Formula & Space group & Case & Theory & Remark & Calculated band gap [eV] & experimental value \\
\hline
Nd3Al5O12 garnet & - & start: r²SCAN & GW (G0W0 from r²SCAN) & 4f levels left out & 6.6 & - \\
LuRuB2 & Pnma & - & r2SCAN & - & 0.0 & band gap 0 eV (orthorhombic LuRuB2 type, a metal, no gap) \\
CsK8Br & #129 & - & optB86b-vdW & - & 0.0 & - \\
La3SiN4F & #62 & - & r²SCANh & - & 3.0 & - \\
BaTaVO6 & #26 & - & r²SCAN+rVV10 & - & 1.7 & - \\
AuS & #12 & - & r²SCAN+rVV10 & - & 0.6 & - \\
Ca4LaBiTa2O12 & P21 & - & r2SCAN & - & 4.0 & - \\
PrMoN3 & #80 & - & HSE06 & 4f levels left out & 1.6 & - \\
LaSi2 & #191 & - & r2SCAN & - & 0.0 & LaSi2 (tetragonal, I41/amd): band gap 0 eV (a metal, no gap) \\
Sm2O2(O2) & #164 & - & r2SCAN & 4f levels left out & 3.2 & - \\
tetragonal PbTeO3 & - & - & r2SCAN & - & 3.0 & - \\
AgGa3SbAsS2 & #26 & - & HSE06 & - & 0.6 & - \\
ErCl3 & I4/m & - & r²SCAN+rVV10 & 4f levels left out & 5.3 & - \\
ZnAlNOF6 & #62 & - & HSE06+D3 & - & 4.3 & - \\
Zr2TiN4 & #62 & - & HSEsol & - & 1.8 & - \\
MgHfNi4 & F-43m & - & r2SCAN & - & 0.0 & - \\
h-BN & - & - & r²SCAN+rVV10 & - & 4.7 & band gap 5.8 eV (hexagonal, 298 K) \\
Zn2AuAlTe4 & #121 & - & HSE06 & - & 1.8 & - \\
Ca3V2O8 & #14 & - & HSE06 & - & 5.3 & Ca3V2O8 (R3c): band gap 3.55 eV (powder, UV-vis diffuse reflectance) \\
Rb2Ba2FeNb3O12 & #160 & - & r²SCAN+U & - & 2.5 & - \\
CdZnTe2 & #122 & - & HSE06+D3 & - & 2.0 & - \\
KAlSn5 & #5 & - & HSE06 & - & 0.7 & - \\
CaMnNH & #11 & - & r2SCAN & - & 0.8 & - \\
HoNbO3 & #28 & - & r²SCAN+U & 4f levels left out & 1.6 & - \\